Calculated properties

formula	symmetry	case	observed	functional	remark	result
chalcopyrite-type zinc tin antimonide	-	Si_Sn, sublattice concentration 1/8	undoped ZnSnSb2 (chalcopyrite, I-42d): band gap 0.4 eV	HISS	-	calculated widest gap near the Fermi level 0.815 eV; calculated gap between filled and empty levels 0.815 eV
Ga4Ti2Ca	I4/mmm	V_Ti⁰, 28-atom supercell, referenced to the pure elements	-	PBEsol	-	formation energy 1.8 eV
Sc2HfZn6	P6/mmm	(10-10) surface, 12.9 Å film	-	r2SCAN	-	surface energy 1.7 J/m²
ZrMn2B2	I4/mmm	(100) surface, 6.7 Å film	-	HISS	-	calculated band gap 0.0 eV
Al2Mo3W3	R32	-	-	r2SCAN	-	lattice constant a 7.013 Å; lattice constant c 8.591 Å
(100) Zn4HgTe5 surface	I-4m2	film thickness 6.5 Å	-	HSEsol	-	calculated band gap 2.1 eV
Cr2Nb2HfN5	R3m	Mo_Cr (site 1 of 2), sublattice concentration 1/8	-	r2SCAN+rVV10	doubtful: the cells may differ in a second way, such as a distortion that only some of them made, so their differences needn't come from the stated change	density of states within about 0.4 eV of the Fermi level 0.312 states/eV per atom; spin polarisation near the Fermi level -4.51 %; net spin moment of the cell 15.54 μB
Sn2S3Te	-	N_S (site 2 of 3) in a sheet, sublattice concentration 1/18	-	r2SCAN+SOC	doubtful: it includes the strain energy of another functional's geometry	substitution energy 2.3 eV
AgCu3	P4/mmm	(110) surface, 9.5 Å film	-	PBEsol	doubtful	work function 4.6 eV
PdPt	P-6m2	V_Pt⁰, Pt-rich limit, 36-atom supercell	-	PET-OMAD-S (machine-learned potential)	-	formation energy 1.6 eV
Al2RhNb	-	(110) surface slab, ≈8-Å-thick layer with the outermost Al substituted by Co, indices in the ordered crystal's lattice basis	-	r2SCAN	-	density of states within about 0.2 eV of the Fermi level 0.750 states/eV per atom; spin polarisation near the Fermi level 0.04 %; largest spin moment on one atom 2.046 μB
InFe4Ti	F-43m	Ti_In⁰, 24-atom supercell	-	r2SCAN+rVV10	doubtful	density of states within about 0.4 eV of the Fermi level 0.647 states/eV per atom; spin polarisation near the Fermi level -24.39 %; net spin moment of the cell 30.15 μB; largest spin moment on one atom 2.482 μB
Pd3Fe	C2/m	Ag_Pd (site 3 of 3), sublattice concentration 1/24	-	PBEsol	doubtful: it relaxed to a cell whose proportions differ from the given one's by over 8%	substitution energy 0.4 eV
hafnium pentatelluride	Cmcm	Bi_Hf, sublattice concentration 1/6	-	MACE-MPA-0 (machine-learned potential)	doubtful: it includes the strain energy of another functional's geometry	substitution energy 2.9 eV
Co8Pt	I4/mmm	-	-	PBEsol	-	density of states within about 0.4 eV of the Fermi level 1.098 states/eV per atom; spin polarisation near the Fermi level -58.10 %; largest spin moment on one atom 1.731 μB
Ni2BiS	Pmma	sheet, 1 layer	-	MACE-MPA-0 (machine-learned potential)	doubtful: it includes the strain energy of another functional's geometry	formation energy -0.2 eV per atom
(111) Ni6Pd2N surface	Fm-3m	film thickness 8.4 Å	-	HSE06	-	calculated band gap 0.0 eV
Pt2Ag3	P2/m	neutral Ag vacancy (site 2 of 3), 30-atom cell	-	PBEsol	-	density of states within about 0.4 eV of the Fermi level 0.530 states/eV per atom
Cu7Pt3	P-1	V_Cu⁰ (site 1 of 4), Pt-rich limit, 30-atom supercell	-	PBEsol	-	formation energy 1.3 eV
Cr4GaCuS8	F-43m	-	ordered moment 2.47 μB (for Cr, 2 K, powder neutron diffraction)	HSE06	not the ground state	calculated widest gap near the Fermi level 0.887 eV; calculated gap between filled and empty levels 0.887 eV; largest spin moment on one atom 2.963 μB
(010) In2Te surface	Cmcm	film thickness 6.5 Å	-	r2SCAN	-	surface energy 0.3 J/m²
In3CuCa3Si2	P-62m	-	-	r2SCAN	-	volume 22 Å³ per atom
PdSrP	P-6m2	-	-	r2SCAN	-	volume 22 Å³ per atom
(010) Ga2CoMg surface	P21/c	film thickness 10.7 Å	-	TM	doubtful: it includes the strain energy of another functional's geometry	surface energy 1.9 J/m²